Task: estimate the r²SCAN result for Mn₃Pt₄Cu intermetallic (P4/mmm) (remark: not the ground state; doubtful: it relaxed to a cell whose proportions differ from the given one's by over 8%; without LO-TO splitting).
Answer: highest zone-center phonon frequency 259 cm⁻¹

Q: What does r²SCAN give for lithium niobium nitride (Li₇Nb₁₂N₂₄) (P-1) (remark: without LO-TO splitting)?
A: The highest zone-center phonon frequency is 801 cm⁻¹.

Q: What does PET-MAD-S 1.6 (machine-learned potential) give for Tl5HF4 (C2/m) (remark: without LO-TO splitting)?
A: The highest zone-center phonon frequency is 413 cm⁻¹.

In experiments on SiS2 (bulk chain structure of edge-sharing tetrahedra, Ibam), the highest zone-centre phonon is 630 cm⁻¹ (Raman).
Task: estimate the r2SCAN+rVV10 result for SiS2 (P21/c) (remark: without LO-TO splitting).
Answer: highest zone-center phonon frequency 632 cm⁻¹